tetragonal RuFe₂Pt (space group P4/mmm), +1.6% uniaxial strain along [110] by DFT-PBEsol => calculated bandgap 0.00 eV
rhombohedral Ca₂F₃Cl (space group R3m) by SevenNet-0 (machine-learned potential) => modulus of rigidity (Hill average) 22.72 GPa, modulus of elasticity (Hill average) 58.99 GPa, single-crystal elastic constant C11 89.09 GPa, single-crystal elastic constant C12 34.73 GPa, single-crystal elastic constant C13 32.67 GPa, single-crystal elastic constant C33 65.69 GPa
MgCdSn2O6 (space group R3) by DFT-PBEsol (remark: without LO-TO splitting) => highest optical phonon frequency at Γ 610 cm⁻¹
trigonal ZrSi₇C₄Ge₄ (space group P3m1) by PET-OMAD-S (machine-learned potential) => lowest q = 0 optical phonon frequency ν_opt (minus sign if imaginary) -27.23 cm⁻¹
monoclinic CoNi₃Si₈ (space group C2/m), +2% uniaxial strain along [010] by DFT-PBE => calculated bandgap 0.00 eV
rhombohedral ordered AlAs₀.₅Sb₀.₅ (space group R3m) by DFT (r2SCAN) => lowest q = 0 optical phonon frequency ν_opt (minus sign if imaginary) 61.80 cm⁻¹
SnWO5 (space group Pmn21), -1.5% uniaxial strain along [100] by DFT-PBE => electron band mass 0.80 m_0
pyrochlore In₂Ge₂O₇, -1% biaxial strain in the (110) plane by DFT (r2SCAN) => volume 10.4 A^3/atom [measured: unstrained In2Ge2O7 (C2/m): volume 12.54 Å³/atom (diffraction)]